DFT results

Task: estimate the PBE result for C4 Ge2 Hf1 Si5 (Pmm2) (+0.8% equibiaxial strain in (100)).
Answer: unit-cell parameter a 3.365 Å, b 3.420 Å, cell length c 15.23 Å, crystal density 4.853 g/cm3, mean NN distance 2.065 Å and minimum first-shell distance around Ge 2.313 Å

Task: estimate the r²SCAN result for C2 Ta1 V1 (P4/mmm).
Answer: atomic volume 10.2 Å3/atom

Task: estimate the PBE result for rock-salt InN (Fm-3m).
Answer: bulk modulus K 162 GPa
Measurements on it find a bulk modulus of 163 GPa (rock-salt, high-pressure phase, zero-pressure value, energy-dispersive XRD).

Q: What does PBEsol give for AuInB2C2 (P-3m1) (at 3 GPa)?
A: The atomic volume is 11.0 Å3/atom.

Task: estimate the PBE result for Hf1 Nb2 O8 Ti1 (Cmm2) ([001] axis strained uniaxially by +3%).
Answer: calculated band gap 0.00 eV

Task: estimate the PBEsol result for Al1 Au1 Mn2 (Pmmm).
Answer: maximum first-shell Au–neighbour separation r_max 2.802 Å

Q: What does PBEsol give for Ba2 Hf1 O6 Zr1 (Fm-3m)?
A: The lowest optical-branch frequency at the BZ center (negative for an imaginary mode) is 29.15 1/cm.

Task: estimate the PBEsol result for MnNiB2P2 (P1) (on the lattice of MnIrB2P2).
Answer: total magnetic moment per atom 0.47 μ_B/atom

Task: estimate the PBE+D3(BJ) result for S3 W1 (P4/nmm).
Answer: atomic volume 28.4 Å3/atom

Q: What does PBE give for Co2 Pd3 Si10 (I4/mmm) (remark: doubtful: it includes the strain energy of another functional's geometry)?
A: The formation enthalpy is -0.31 eV atom⁻¹.

Task: estimate the HSE06@PBE result for α-GaPO4 (P3121) (+3.6% biaxial strain in the (0001) plane, other dimensions held).
Answer: calculated band gap 6.63 eV
Experiment gives unstrained GaPO4 (P3121) a band gap of 7.1 eV.

Task: estimate the LDA result for O8 Sc1 Si2 Ta1 (I-4m2).
Answer: lowest optical-branch frequency at the BZ center (negative for an imaginary mode) 128.3 1/cm, direction-averaged optical dielectric constant 4.374, static refractive index n(0) averaged over directions 2.091 and birefringence (ne − no) 0.057